Calculated properties

hybrid DFT (HSE06) predicts that garnet-type La₃Sc₂Ga₃O₁₂ has a theoretical minimum direct band gap of 5.02 eV.
r2SCAN+rVV10 predicts that the (100) surface of CaBiMn2GaO8 [P21/m] has a γ_surf of 0.50 J/m2.
DFT (r2SCAN) gives Cu₂CaO₄ [#131] a theoretical density of 4.30 g cm⁻³, an energy above the convex hull of competing phases of 138 meV per atom and a cohesive energy of 4.40 eV per atom.
r2SCAN+rVV10 predicts that tetragonal bismuth(III) oxychloride [#129] has a net magnetic moment μ of 0.00 μB/atom.
DFT (r2SCAN) gives the (001) surface of Co6Zn2CN [P4/mmm] an adsorption energy E_ads of O at the r2SCAN level of -0.46 eV.
DFT (r2SCAN) gives Hf₆Sc₅N₁₂ [#63] a bulk elastic modulus of 231 GPa.
r2SCAN+rVV10 predicts that a neutral I vacancy in Sr2BiI [R-3m] has a net moment change per monovacancy (ΔM_vac) of 1 Bohr magnetons.
DFT (r2SCAN) gives the (001) surface plane of Sc₅As₂S [#62] a γ_surf of 1.19 J/m2.
Experiment gives Cu2O (Pn-3m) a volume of 12.96 Å³/atom (diffraction). r2SCAN+U+rVV10 gives red copper oxide [#66] a V/N of 13.1 A^3/atom.
DFT (r2SCAN) predicts that Ta₃Y₂Ge₄ [#62] has a theoretical band gap Eg of 0.00 eV.
In the lab, Hf3N4 (cubic (c-Hf3N4), I-43d) shows a density of 13.06 g/cm³. DFT (r2SCAN) predicts that trihafnium tetranitride [#62] has a theoretical density of 11.60 g cm⁻³, an energy above the convex hull of competing phases of -85 meV per atom and a cohesive energy of 7.34 eV per atom.
DFT (r2SCAN) predicts that calcium iridate [#14] has a rigidity modulus of 75 GPa and a Young's modulus (Y) of 191 GPa.
DFT (r2SCAN) predicts that the (112) surface plane of Co₅Fe₃ [#65] has a γ_surf of 2.77 J/m2.
DFT (r2SCAN) predicts that the (022̄1) surface plane of Pd₁₀Mn₉Ge₈ [#146] has a γ_surf of 1.27 J/m2.
r2SCAN+rVV10 gives ordered BiSbTe₀.₅Se₂.₅ [#10] a theoretical density of 6.76 g cm⁻³, an energy above the convex hull of competing phases of 33 meV per atom and a cohesive energy of 2.98 eV per atom.
r2SCAN+rVV10 predicts that Bi₂SrO₄ [#135] has an E_form of -1.77 eV per atom.